Calculated properties

| Compound | Symmetry | Case | Method | Volume [Å³ per atom] | lab value |
|---|---|---|---|---|---|
| Rb<sub>4</sub>H<sub>2</sub>O<sub>2</sub>BrCl | #6 | - | HSEsol | 24.5 | - |
| Cd2Hg2SSeTe2 | Cmm2 | - | optB88-vdW | 32.8 | - |
| cadmium telluride (CdTe) | #136 | - | SCAN+rVV10 | 36.3 | CdTe (F-43m): volume = 34.01 Å³/atom (diffraction) |
| Hf<sub>2</sub>ZrCN<sub>2</sub> | #156 | +1.5% uniaxial strain along [11-20] | HSE12s | 12.1 | - |
| LaHfBiO<sub>6</sub> | #149 | - | PBEsol | 15.0 | - |
| ZrNbN2 | Pmmn | - | PBEsol | 11.1 | - |
| Nb<sub>3</sub>CN<sub>2</sub> | #139 | - | PET-OMAD-S (machine-learned potential) | 10.8 | - |
| trinickel silicide (Ni<sub>3</sub>Si) | #221 | - | PBEsol | 10.4 | - |
| LiMgPtSb | #216 | - | rev-vdW-DF2 | 17.2 | - |
| Hf2TaRu | P4/mmm | - | SevenNet-l3i5 (machine-learned potential) | 18.8 | - |
| CdSnS<sub>2</sub> | #12 | - | PBEsol | 21.7 | - |
| TiV<sub>3</sub>CN<sub>3</sub> | #221 | - | r2SCAN | 8.9 | - |